First-principles data

wurtzite InAs [P63mc] was studied in DFT (LDA) (remark: without LO-TO splitting), where its top optical phonon equals 217 cm⁻¹. Experiment gives InAs (P63mc) a highest zone-centre phonon of 217.2 cm⁻¹ (nanostructure, 78 K, Raman scattering).
Pt5Ta [C2/m, no. 12] was studied in MACE-MPA-0 (machine-learned potential) (remark: without LO-TO splitting), where its top optical phonon equals 157 cm⁻¹.
Within DFT (LDA), TiTe3 [P21/m] (remark: without LO-TO splitting) is found to have a top optical phonon of 260 cm⁻¹.
Within DFT (PBEsol), SiSn [P63mc] (-1% biaxial strain in the (0001) plane) (remark: without LO-TO splitting) is found to have a top optical phonon of 351 cm⁻¹.
delafossite CoO2Pt ((10-10)-plane biaxial strain: +3%) was studied in PET-OMat-S (machine-learned potential) (remark: without LO-TO splitting), where its top optical phonon equals 640 cm⁻¹. Experimentally, unstrained CoO2Pt (delafossite, R-3m) has a highest zone-centre phonon of 728 cm⁻¹ (A1g, highest of Raman-active modes only, Raman scattering).
Hg2PbSeTe3Zn [Pmm2, no. 25] (cell parameters taken from ZnCdHg2SeTe3) was studied in DFT (PBEsol) (remark: without LO-TO splitting), where its top optical phonon equals 202 cm⁻¹.
Within hybrid DFT (HSE06), C2TaW2 [Immm, no. 71] (remark: without LO-TO splitting) is found to have a top optical phonon of 735 cm⁻¹.
Ga2In2As2PSb [P2] was studied in DFT (PBEsol) (remark: without LO-TO splitting), where its top optical phonon equals 305 cm⁻¹.